{"formula": "TaNb2O3", "sg": "#123", "xc": "DFT (r2SCAN)", "compression modulus [GPa]": 268}
{"formula": "NdNi2Sb2", "sg": "#139", "xc": "DFT (r2SCAN)", "ωp,mid/ωp,max (principal values)": 0.87, "α_sol (flat surface) [%]": 46, "visible light transmittance of a film 10 nm thick [%]": 31, "quasi-static Q_LSPR (−ε1/ε2) at 633 nm": 0.02, "optical reflectivity at a wavelength of 633 nm [%]": 52, "polarization contrast in reflectance at 633 nm [points]": 4}
{"formula": "Ni2(SeO3)Cl2", "sg": "#62", "xc": "r²SCAN+U", "ρ [g cm⁻³]": 4.36, "energy above the lowest-energy combination of other phases [meV atom⁻¹]": 57}
{"formula": "PbY2Mn3Te14", "sg": "#99", "case": "wavelength: 633, thickness: 10", "xc": "r²SCAN+rVV10", "CIE a*": 19, "yellowness (b*)": -8, "C*": 20, "α_sol (flat surface) [%]": 44, "visible light transmittance of a film 10 nm thick [%]": 62, "hyperbolic window width ΔE [eV]": 1.73}
{"formula": "MgCdSb2(010) surface", "sg": "#19", "xc": "DFT (r2SCAN)", "surface energy [J/m^2]": 0.43}
{"formula": "W3Ge(210) surface", "sg": "#223", "xc": "DFT (r2SCAN)", "surface energy [J/m^2]": 2.62}
{"formula": "MgBeSi2C3", "sg": "#194", "xc": "r²SCANh", "net magnetization [μ_B/atom]": 0.00}
{"formula": "PbTi3O7(100) surface", "sg": "#11", "xc": "DFT (r2SCAN)", "surface energy [J/m^2]": 0.24}
{"formula": "RbBaBi", "sg": "P-62m", "xc": "DFT (r2SCAN)", "ρ [g cm⁻³]": 5.05, "energy above the lowest-energy combination of other phases [meV atom⁻¹]": 68, "cohesive energy per atom [eV per atom]": 2.53}
{"formula": "Re4CN", "sg": "#187", "xc": "DFT (r2SCAN)", "net magnetization [μ_B/atom]": 0.00}
{"formula": "AgScO2", "sg": "#166", "xc": "an optimally tuned hybrid with spin-orbit coupling", "calculated band gap [eV]": 3.89, "experiment": "optical gap 3.8 eV (powder, diffuse reflectance)"}
{"formula": "Ba3Sr2Ge2N6", "sg": "#15", "case": "gap: G0W0, wavelength: 193, period: 100, width: 30, height: 150", "xc": "r²SCAN with the gap of G₀W₀@r²SCAN, with independent particles", "thin-film refractive index (n) at λ = 193 nm": 2.22, "film extinction coefficient at 193 nm": 1.19}
{"formula": "Li2NiO2", "sg": "Immm", "case": "temperature: 300", "xc": "Boltzmann equation in PET-MAD, on a structure that the potential relaxed and DFT didn't", "mean lattice thermal conductivity κL at 300 K (BTE, machine learning potential) [W/m·K]": 28.01, "largest eigenvalue of the κl tensor at 300 K (MLIP + BTE) [W/m·K]": 50.65, "lattice thermal conductivity along the least conductive direction at 300 K (BTE, machine-learned potential) [W/m·K]": 14.44, "κL,max/κL,min at 300 K (MLIP, BTE)": 3.51, "mean phonon thermal conductivity κph at 300 K for isotopically pure material (Boltzmann transport, machine-learned force field) [W/m·K]": 29.21, "phonon ⟨Γ/ω⟩ at 300 K (MLIP, BTE) [%]": 1.32}
{"formula": "FeCo4Ir", "sg": "#123", "xc": "DFT (r2SCAN)", "E_f [eV per atom]": -0.05}
{"formula": "TiSnF6", "sg": "#5", "xc": "DFT (r2SCAN)", "E_f [eV per atom]": -3.20}
{"formula": "K5MnZrNbO5F6", "sg": "#113", "xc": "r²SCAN+U+rVV10", "shear modulus [GPa]": 36, "E [GPa]": 95}
{"formula": "Sb(BO3)(TeO3)", "sg": "#159", "xc": "an optimally tuned hybrid with spin-orbit coupling", "calculated band gap [eV]": 5.21}
{"formula": "SrBi2O6", "sg": "#162", "case": "temperature: 300, grain: 50", "xc": "DFT (r2SCAN)", "lattice contribution to the thermal conductivity at 300 K, maximized over direction (Boltzmann equation, r2SCAN functional) [W/m·K]": 6.84, "direction-averaged phonon thermal conductivity of the isotopically pure crystal at 300 K from the Boltzmann transport equation with r2SCAN [W/m·K]": 5.77, "4-phonon to total scattering rate ratio for heat-carrying modes (phonon BTE, r2SCAN, 300 K) [%]": 4.7, "phonon mean-free-path at a normalised accumulated thermal conductivity of 0.5 at 300 K (Peierls–Boltzmann equation, r²SCAN) [nm]": 37.8, "r2SCAN-BTE κl ∥ a at 300 K [W/m·K]": 6.84, "b-axis lattice thermal conductivity at 300 K from the Boltzmann transport equation with r2SCAN [W/m·K]": 6.84}
{"formula": "monoclinic zirconium oxide", "xc": "an independent-particle absorption spectrum (r²SCAN, shifted to G0W0's gap)", "calculated absorption onset relative to the band gap [eV]": 0.06, "birefringence (λ = 230 nm)": 0.178, "refractive index n (λ = 230 nm)": 2.46, "experiment": "size of the birefringence 0.07 (baddeleyite, greatest minus least index), refractive index 2.13 (monoclinic, at 589 nm)"}
{"formula": "KCuMgSiS4", "sg": "#7", "xc": "a fit to the RPA's screening (on r²SCAN's bands)", "screening parameter μ [Å⁻¹]": 1.23}
{"formula": "Na4Al4Ge12Si7", "sg": "#217", "xc": "DFT (r2SCAN)", "E_f [eV per atom]": -0.03}
{"formula": "Ga2Al3SI9", "sg": "#2", "xc": "DFT (r2SCAN)", "net magnetization [μ_B/atom]": 0.00}
{"formula": "YHS", "sg": "P63/mmc", "case": "carriers: holes, per-atom: 0.1", "xc": "DFT (r2SCAN)", "r2SCAN-calculated critical temperature for superconductivity at a hole doping level of 0.1 per atom [K]": 6.9, "r2SCAN-based critical temperature for superconductivity in anisotropic theory under p-type doping of 0.1 holes per atom [K]": 5.5, "EPC constant λ at a p-type doping level of 0.1 holes/atom (r2SCAN)": 0.70, "r2SCAN logarithmically averaged phonon energy ħω_log at a doping of 0.1 holes per atom [meV]": 19.8}
{"formula": "Y5ZnSb4", "sg": "#87", "case": "gap: HSE06, wavelength: 365, period: 100, width: 30, height: 150", "xc": "Meep, on r²SCAN", "wire-grid polarisation extinction ratio for 365 nm light [dB]": 23.7, "365 nm transmittance as a wire-grid polarizer [%]": 66}
{"formula": "WCrSi4", "sg": "#181", "xc": "hybrid DFT (HSE06)", "calculated direct gap Eg^dir [eV]": 1.15}
{"formula": "Ag2Zn2ThSiO4(AsO4)2", "sg": "#142", "xc": "DFT (r2SCAN)", "compression modulus [GPa]": 131}
{"formula": "Li2TiS3", "sg": "#148", "xc": "DFT (r2SCAN)", "compression modulus [GPa]": 56}
{"formula": "PbSe3", "sg": "#11", "xc": "r²SCAN+rVV10", "net magnetization [μ_B/atom]": 0.00}
{"formula": "Sn11GeSe24", "sg": "P-3m1", "xc": "DFT (r2SCAN)", "atomic volume [Å^3/atom]": 26.9}
{"formula": "hafnium germanate", "sg": "#141", "case": "temperature: 300", "xc": "Boltzmann equation in PET-MAD, on a structure that the potential relaxed and DFT didn't", "MLIP-BTE fraction of phonon thermal conductivity arising from intermode tunneling at 300 K [%]": 2.29, "MLIP-BTE ratio of four-phonon to total scattering for heat-conducting modes at T = 300 K [%]": 3.9, "thermal-conductivity-weighted median phonon mean free path at 300 K from the BTE with a machine-learning interatomic potential [nm]": 52.6, "lattice thermal conductivity κa at 300 K (Boltzmann transport, ML potential) [W/m·K]": 12.61, "lattice thermal conductivity along the b axis at 300 K from the Boltzmann transport equation with a machine-learning potential [W/m·K]": 12.61, "lattice thermal conductivity along [001] at 300 K obtained by solving the BTE with MLIP force constants [W/m·K]": 16.42}
{"formula": "Zr3Si4Se", "sg": "Pmmn", "xc": "DFT (r2SCAN)", "net magnetization [μ_B/atom]": 0.00}
{"formula": "potassium fluoride(20-23) surface", "sg": "#194", "xc": "DFT (r2SCAN)", "surface energy [J/m^2]": 0.38}